DFT results

With DFT-PBE, we obtain for Tl-2201 (Ba$_2$CuO$_6$Tl$_2$) (I4/mmm, no. 139) (+1.5% biaxial strain parallel to (100)) (remark: doubtful) a strain normal to the (100) plane of -1.026 %. With DFT-PBEsol, we obtain for Pb$_2$Rh$_3$S$_2$ (R$\bar{3}$m, no. 166) (-2% biaxial strain parallel to (0001)) a volume of 18 Å³ per atom. Calculations on AlCuMnZn (P4mm, no. 99) with MACE-MPA-0 (machine-learned potential) yield an elastic constant C44 of 90.32 GPa, a Poisson's ratio (Hill average) of 0.312, a longitudinal speed of sound in a polycrystal of 5.334 km/s, a transverse speed of sound in a polycrystal of 2.789 km/s and an elastic Debye temperature of 393.2 K. With DFT-r2SCAN, we obtain for NiPt$_2$Si$_6$ (Immm, no. 71) a density of states within about 0.2 eV of the Fermi level of 0.241 states/eV per atom. Calculations on CoCuPt (P6$_3$/mmc, no. 194) (fixed CoCuIn cell) with DFT-PBE yield a density of states within about 0.2 eV of the Fermi level of 1.406 states/eV per atom, a spin polarisation near the Fermi level of -72.63 % and a largest spin moment on one atom of 2.033 μB. Calculations on Ag$_3$InO$_2$ (Pmma, no. 51) with revPBE yield a density of states within about 0.4 eV of the Fermi level of 0.177 states/eV per atom. Calculations on GaInSTe (Fmmm, no. 69) (at 3 GPa) with DFT-r2SCAN (remark: doubtful: the k-mesh, or the interpolation on it, may be too coarse) yield a longest distance from Ga to its first shell of neighbours of 3.842 Å and a change in volume of -9.340 %. Calculations on cubic O$_3$SrTi (Pm$\bar{3}$m, no. 221) with DFT-r2SCAN yield a volume of 12 Å³ per atom. When it is measured, the volume is 11.85 Å³/atom (diffraction). Calculations on GaIn$_3$Se$_4$ (P3m1, no. 156) (uniaxial strain ε = -1% along [0001]) with PET-OMAD-S+D3(BJ) (machine-learned potential) (remark: without LO-TO splitting) yield a highest zone-center phonon frequency of 262 cm⁻¹. With MACE-MPA-0 (machine-learned potential), we obtain for Li$_2$NbS$_6$Ta (R3, no. 146) (remark: without LO-TO splitting) a highest zone-center phonon frequency of 437 cm⁻¹. Calculations on epsilon-Fe2N-type CW$_2$ (+1.2% biaxial strain parallel to (10$\bar{1}$0)) with DFT-PBEsol yield a density of states within about 0.2 eV of the Fermi level of 0.583 states/eV per atom, an energy relative to the unstrained cell of 6.911 meV/atom and a mean in-plane stress, positive in tension of 7.369 GPa. With DFT (LDA), we obtain for HfLiZr$_2$ (Pmm2, no. 25) (at 6 GPa) a density of states within about 0.2 eV of the Fermi level of 1.127 states/eV per atom. Calculations on Hf$_3$NiSn$_3$Zr$_2$ (P6$_3$/mcm, no. 193) with DFT-PBE yield a largest spin moment on one atom of 0.000 μB. Calculations on Bi$_2$Mg$_3$ (Pn$\bar{3}$m, no. 224) with DFT-PBEsol yield a volume of 31 Å³ per atom. With DFT-PBEsol, we obtain for In2GaSbAs2 (P3m1) (+0.8% uniaxial strain along [0001]) a volume of 29 Å³ per atom. With DFT-r2SCAN, we obtain for Mn$_2$O$_4$Sr (Pnma, no. 62) a largest spin moment on one atom of 3.890 μB.